Computed values

When ZrTa2Fe3 (space group P4/mmm) is calculated with PBEsol+DMFT, the theoretical electronic band gap is 0.00 eV.
We ran SevenNet-0 (machine-learned potential) on Rh₃Mn₂Ge (space group P3̄m1, trigonal) and found that its lowest q = 0 optical phonon frequency ν_opt (minus sign if imaginary) is 77.70 1/cm.
We ran DFT (LDA) on Ti₃SnC₂Se₂ (space group P3m1, trigonal) and found that its theoretical electronic band gap is 0.00 eV.
When Ta₂Mn₂CSi₂ (space group I4/mmm, tetragonal) is calculated with DFT (r2SCAN) (remark: doubtful), the Hill shear modulus is 123.9 GPa, the VRH-averaged elastic modulus E is 309.9 GPa, the elastic stiffness constant C11 is 393.5 GPa, the elastic stiffness constant C12 is 119.6 GPa, the elastic stiffness constant C13 is 88.71 GPa and the elastic stiffness constant C33 is 489.4 GPa.
We ran DFT (PBEsol) on Ga2Sn4BiAs (space group C2) and found that its density of states within about 0.4 eV of the Fermi energy is 0.149 states/eV per atom.
We ran RS-DDH on CuCsF₆ (space group R3̄, rhombohedral) (on the lattice of CsAuF6) and found that its theoretical electronic band gap is 5.07 eV.
When silicon monotelluride (space group Cmc2₁, orthorhombic) (+0.75% uniaxial strain along [001]) is calculated with r2SCAN+rVV10, the average transverse strain is -0.084 %.
We ran DFT (PBEsol) on boron antimonide (space group P4₂/mnm, tetragonal) (+3.6% shear strain between [110] and [001]) and found that its theoretical electronic band gap is 0.46 eV.
In experiments on VSi2 (P6222), the volume is 12.82 Å³/atom (diffraction). We ran MS-B86bl on C40 VSi2 (space group P6222) and found that its atomic volume is 12.6 Å3/atom.
When PdHf₂N (space group Cmcm, orthorhombic) (+2% uniaxial strain along [100]) is calculated with DFT (r2SCAN), the density of states within about 0.2 eV of the Fermi energy is 0.585 states/eV per atom, the elastic strain energy is 4.128 meV atom⁻¹ and the applied uniaxial stress (σ > 0 for tension) is 4.647 GPa.
We ran hybrid DFT (HSE06) on TaFe2Al (space group P4/mmm) and found that its Hill shear modulus is 161.4 GPa, its VRH-averaged elastic modulus E is 390.5 GPa, its elastic stiffness constant C11 is 456.3 GPa, its elastic stiffness constant C12 is 128.6 GPa, its elastic stiffness constant C13 is 102.1 GPa and its elastic stiffness constant C33 is 440.4 GPa.
We ran DFT (PBEsol) on MnHf₂CrZr₂ (space group Cmcm, orthorhombic) and found that its density is 9.951 g/cm^3, its mean NN distance is 2.634 Å, its a-axis length is 5.900 Å, its b lattice parameter is 8.537 Å, its cell length c is 8.566 Å and its ⟨dNN⟩ (Hf site, 12-fold coordination) is 2.920 Å.
When Pt2Ni2Ru3Rh (space group I4mm) is calculated with DFT (PBEsol), the ΔEf is 0.01 eV atom⁻¹.
When CrAs2 (space group Pnn2) (at 2.5 GPa) is calculated with DFT (r2SCAN), the max. atomic spin moment ms is 2.732 μB.
We ran SOGGA on Nb4MoSi3C8 (space group P3m1) and found that its density of states within about 0.4 eV of the Fermi energy is 0.461 states/eV per atom.
In experiments on unstrained In2O3 (C-rare earth, Ia-3), a = 10.117 Å (298 K). In experiments on unstrained In2O3 (cubic, Ia-3), the density is 7.12 g/cm³. When bixbyite In2O3 (space group Ia-3) (+1.5% biaxial strain in the (111) plane) is calculated with DFT (r2SCAN), the a-axis length is 10.23 Å, the density is 6.889 g/cm^3, the mean NN distance is 2.151 Å, the min. In–1NN distance is 2.127 Å, the longest center-to-vertex distance in the In coordination polyhedron is 2.256 Å and the strain component in the direction normal to (111) is -1.444 %.
When SnTi₄S₁₀ (space group C2/m, monoclinic) (on the lattice of Hf4SnS10) is calculated with rev-vdW-DF2, the me* is 0.80 m0.
We ran DFT (PBEsol) on ordered AlAs₀.₃₇₅Sb₀.₆₂₅ (space group R3m, rhombohedral) (R3m order with 38% unlike pairs) and found that its theoretical electronic band gap is 0.32 eV.
When Al₃GaInY₂As₇ (space group Cm, monoclinic) is calculated with hybrid DFT (HSE06), the theoretical Eg^dir is 1.845 eV.
We ran optPBE-vdW on iridium(IV) fluoride (space group Fdd2, orthorhombic) and found that its density of states within about 0.2 eV of the Fermi energy is 0.683 states/eV per atom, its spin polarisation near the Fermi level is -93.54 % and its max. atomic spin moment ms is 0.662 μB.
We ran SevenNet-l3i5 (machine-learned potential) on Ti6CoPd (space group I4/mmm) (remark: doubtful: it relaxed to a cell whose proportions differ from the given one's by over 8%) and found that its elastic stiffness constant C44 is 28.65 GPa, its Poisson's ratio νH in the Hill approximation is 0.396, its longitudinal sound speed in the polycrystalline material is 5.347 km s⁻¹, its polycrystalline shear wave velocity is 2.215 km s⁻¹ and its θD^el is 298.4 K.
We ran DFT (r2SCAN) on InZn₄Pt₂Si (space group P6̄m2, hexagonal) and found that its density of states within about 0.2 eV of the Fermi energy is 0.172 states/eV per atom.
We ran LAK on Pd2AuBi4 (space group R-3m) (remark: doubtful: it includes the strain energy of another functional's geometry) and found that its ΔEf is -0.02 eV atom⁻¹.
When Ni₂Sr₃O₅ (space group Cmmm, orthorhombic) is calculated with DFT (PBEsol) (remark: doubtful), the atomic volume is 13.4 Å3/atom.